1. ThCu2Sb2 (P-3m1), +0.75% biaxial strain in the (0001) plane: r2SCAN electronic DOS in a window of about ±0.2 eV centered on the Fermi energy 0.085 states/eV per atom, E$_{strained}$ − E$_{unstrained}$ 1.349 meV per atom, average in-plane stress (σ$_{xx}$ + σ$_{yy}$)/2 (tensile > 0) 1.374 GPa
2. Mo2CoB2 (Immm): LAK electronic DOS in a window of about ±0.2 eV centered on the Fermi energy 0.524 states/eV per atom
3. hexagonal MnCo$_{3}$ (P6$_{3}$/mmc), -2% (0001) biaxial strain: PBEsol electronic DOS in a window of about ±0.2 eV centered on the Fermi energy 1.504 states/eV per atom, spin polarisation in the vicinity of the Fermi level 37.89 %, maximum local spin moment 0.537 μ_B, E$_{strained}$ − E$_{unstrained}$ 15.83 meV per atom, average in-plane stress (σ$_{xx}$ + σ$_{yy}$)/2 (tensile > 0) -13.87 GPa [expt.: unstrained Co0.75Mn0.25 (alloy, Fm-3m): ordered moment 0.6 μB (for Co, average moment)]
4. tetragonal YCoGa$_{5}$ (P4/mmm), +2.25% equibiaxial strain in (001), other strain components zero: r2SCAN electronic DOS in a window of about ±0.2 eV centered on the Fermi energy 0.270 states/eV per atom, E$_{strained}$ − E$_{unstrained}$ 10.70 meV per atom, average in-plane stress (σ$_{xx}$ + σ$_{yy}$)/2 (tensile > 0) 4.547 GPa
5. BaNiGa2 (Cmcm), +3.38% shear strain between [001] and [010]: EV93 electronic DOS in a window of about ±0.2 eV centered on the Fermi energy 0.595 states/eV per atom
6. Mn3P (Cmcm), -1.6% uniaxial strain along [010]: PBEsol electronic DOS in a window of about ±0.2 eV centered on the Fermi energy 0.891 states/eV per atom, spin polarisation in the vicinity of the Fermi level -20.70 %, maximum local spin moment 1.724 μ_B, E$_{strained}$ − E$_{unstrained}$ 2.907 meV per atom, longitudinal stress in uniaxial tension (+) or compression (−) -5.112 GPa
7. orthorhombic ordered In$_{0.5}$Ga$_{1.5}$AsBi (Pmm2), with the lattice vectors of InGa$_{3}$As$_{2}$Sb$_{2}$: N12 electronic DOS in a window of about ±0.2 eV centered on the Fermi energy 0.048 states/eV per atom
8. monoclinic La$_{3}$In$_{4}$Ge$_{2}$ (C2/m), -1.5% (001) biaxial strain: r2SCAN electronic DOS in a window of about ±0.2 eV centered on the Fermi energy 0.350 states/eV per atom, E$_{strained}$ − E$_{unstrained}$ 6.533 meV per atom, average in-plane stress (σ$_{xx}$ + σ$_{yy}$)/2 (tensile > 0) -2.605 GPa
9. monoclinic CuHgF$_{5}$ (C2/m): MS1 electronic DOS in a window of about ±0.2 eV centered on the Fermi energy 0.205 states/eV per atom, spin polarisation in the vicinity of the Fermi level 34.14 %, maximum local spin moment 1.123 μ_B
10. InTa3Bi5 (P6/mmm): LAK electronic DOS in a window of about ±0.2 eV centered on the Fermi energy 0.511 states/eV per atom
11. cubic Yb$_{3}$InC (Pm-3m), under uniaxial strain of -1.5% in the [111] direction, other dimensions fixed: WC (remark: doubtful: differences from other cells or methods may come from unequal k-meshes, smearings or other settings) electronic DOS in a window of about ±0.2 eV centered on the Fermi energy 2.771 states/eV per atom
12. tetragonal ordered Hf$_{0.5}$Zr$_{0.5}$SiAs (P4mm): r2SCAN electronic DOS in a window of about ±0.2 eV centered on the Fermi energy 0.316 states/eV per atom
13. hexagonal CeNiHg (P-62m): r2SCAN electronic DOS in a window of about ±0.2 eV centered on the Fermi energy 1.387 states/eV per atom
14. tetragonal YZr$_{2}$Co$_{3}$ (P4/mmm): PBEsol (remark: doubtful) electronic DOS in a window of about ±0.2 eV centered on the Fermi energy 0.941 states/eV per atom, maximum local spin moment 0.619 μ_B
15. cubic Sc$_{4}$SnTe$_{3}$ (Pm-3m), with the lattice vectors of Sc$_{4}$GeTe$_{3}$: HSE06 electronic DOS in a window of about ±0.2 eV centered on the Fermi energy 0.295 states/eV per atom
16. tetragonal Ag$_{3}$In (I4/mmm), -0.8% uniaxial deformation along [001]: PBEsol electronic DOS in a window of about ±0.2 eV centered on the Fermi energy 0.284 states/eV per atom, mean magnitude of the group velocity on the Fermi surface 12.98 10⁵ m/s, E$_{strained}$ − E$_{unstrained}$ 0.055 meV per atom, longitudinal stress in uniaxial tension (+) or compression (−) -0.292 GPa
17. orthorhombic TaIr$_{2}$ (Cmcm): BLYP electronic DOS in a window of about ±0.2 eV centered on the Fermi energy 0.631 states/eV per atom
18. orthorhombic Co$_{2}$Ag$_{3}$Cu$_{3}$ (Amm2), shear strain of +1.5% between the [010] and [001] directions: HSE06 electronic DOS in a window of about ±0.2 eV centered on the Fermi energy 0.202 states/eV per atom, spin polarisation in the vicinity of the Fermi level 4.33 %, maximum local spin moment 2.244 μ_B
19. tetragonal HfTi$_{4}$MoSi$_{4}$ (P4/m), +1.2% uniaxial deformation along [110]: r2SCAN electronic DOS in a window of about ±0.2 eV centered on the Fermi energy 0.433 states/eV per atom, E$_{strained}$ − E$_{unstrained}$ 1.642 meV per atom, longitudinal stress in uniaxial tension (+) or compression (−) 3.154 GPa
20. tetragonal V$_{3}$Ta$_{5}$ (P4/mmm): r2SCAN electronic DOS in a window of about ±0.2 eV centered on the Fermi energy 1.559 states/eV per atom
21. orthorhombic PtSbSe (Pmn2$_{1}$): HSE06 electronic DOS in a window of about ±0.2 eV centered on the Fermi energy 0.405 states/eV per atom
22. tetragonal PdNiSn$_{2}$ (P4mm): LDA electronic DOS in a window of about ±0.2 eV centered on the Fermi energy 0.387 states/eV per atom, mean magnitude of the group velocity on the Fermi surface 6.047 10⁵ m/s
23. Sr2CuWO6 (I4/m), -0.75% biaxial strain in the (100) plane: PBEsol electronic DOS in a window of about ±0.2 eV centered on the Fermi energy 0.317 states/eV per atom, E$_{strained}$ − E$_{unstrained}$ 1.156 meV per atom, average in-plane stress (σ$_{xx}$ + σ$_{yy}$)/2 (tensile > 0) -1.762 GPa
24. orthorhombic CrMnO$_{2}$F$_{2}$ (Cmmm): LDA electronic DOS in a window of about ±0.2 eV centered on the Fermi energy 0.313 states/eV per atom, spin polarisation in the vicinity of the Fermi level 100 %, maximum local spin moment 4.048 μ_B
25. tetragonal Cr$_{3}$FeS$_{4}$ (I-42m): optB88-vdW+SOC (remark: doubtful) electronic DOS in a window of about ±0.2 eV centered on the Fermi energy 0.721 states/eV per atom, maximum local spin moment 3.139 μ_B, highest atom-resolved orbital moment m$_{L}$ in absolute value 0.067 μ_B
26. tetragonal Mn$_{8}$Cr (I4/mmm), with the lattice vectors of V$_{8}$Cr: r2SCAN (remark: doubtful) electronic DOS in a window of about ±0.2 eV centered on the Fermi energy 0.944 states/eV per atom, spin polarisation in the vicinity of the Fermi level -36.39 %, maximum local spin moment 3.359 μ_B
27. rhombohedral NiNbO$_{3}$ (R-3c): SCAN electronic DOS in a window of about ±0.2 eV centered on the Fermi energy 0.485 states/eV per atom, spin polarisation in the vicinity of the Fermi level -99.64 %, maximum local spin moment 1.352 μ_B
28. tetragonal MnPt$_{3}$Ni$_{4}$ (P4/mmm), +1% (001) biaxial strain: r2SCAN (remark: not the ground state) electronic DOS in a window of about ±0.2 eV centered on the Fermi energy 0.798 states/eV per atom, spin polarisation in the vicinity of the Fermi level -58.45 %, maximum local spin moment 3.777 μ_B
29. trigonal Hg$_{2}$ZnSe$_{3}$ (P-3m1): PBEsol electronic DOS in a window of about ±0.2 eV centered on the Fermi energy 0.445 states/eV per atom
30. Ta4Cr3 (I4/mmm): r2SCAN electronic DOS in a window of about ±0.2 eV centered on the Fermi energy 1.148 states/eV per atom
31. tetragonal TiMoRu$_{2}$ (P4/mmm): PBEsol (remark: doubtful: the average over energy may be far from the value at the Fermi level itself, and can even change the other way) electronic DOS in a window of about ±0.2 eV centered on the Fermi energy 0.749 states/eV per atom
32. rhombohedral Hf$_{4}$N$_{3}$ (R-3m): PBEsol electronic DOS in a window of about ±0.2 eV centered on the Fermi energy 0.417 states/eV per atom